Task: estimate the HSE06 hybrid DFT result for Ti₆Zr₄KCs₇Ge₆O₃₅Te [P1, #1].
Answer: computed electronic band gap 3.7 eV

Q: What does DFT (PBEsol) give for Ti2Nb2C3As [P63/mmc] (rich: C)?
A: The γ (most stable face and termination, C-rich limit) is 0.85 J m⁻² and the C-rich-limit work function ϕ of the energetically favoured termination of the easiest-to-form face is 5.16 eV.

Task: estimate the HSEsol result for Ta₂O₅ [Fm3̄m, #225].
Answer: atomic volume 16 A^3/atom
Experiment gives Ta2O5 (Pmmm) a volume of 12.73 Å³/atom (diffraction).

Task: estimate the r2SCAN meta-GGA result for the TaScGe(202̄1) surface [P6̄2m, #189] (remark: perhaps lowered by a distortion).
Answer: surface energy γ 1.8 J m⁻²